DFT results

- Si3N4 [P6_3/m], at 15 GPa, started as P63: r²SCAN cell volume per atom 10 A^3/atom [experiment: Si3N4 (P63/m) at ambient pressure: volume 10.40 Å³/atom (295 K, diffraction)]
- Si2GeO6 [C222], +2% biaxial strain in the (001) plane: PET-OMAD-S+D3(BJ) (machine-learned potential) cell volume per atom 15 A^3/atom
- AlNbO4 [Cmmm], +2.4% biaxial strain in the (010) plane: r²SCAN cell volume per atom 11 A^3/atom
- ordered GaTe0.25Se0.5S0.25 [P3m1], P3m1 order with 0% unlike pairs: SevenNet-0+D3(BJ) (machine-learned potential) cell volume per atom 25 A^3/atom